Simulation summary

According to DFT (PBEsol), PuSi [Pnma] has a magnetic moment per atom of 2.87 μ_B/atom. Measurements on it find a saturation moment per atom of 0.165 μB (saturation magnetisation).

According to PET-OMAD-S (machine-learned potential), BaP₂Zr(112̄0) [R3̄m] (5.9 Å thick film) has an E_surf of 0.96 J m-2.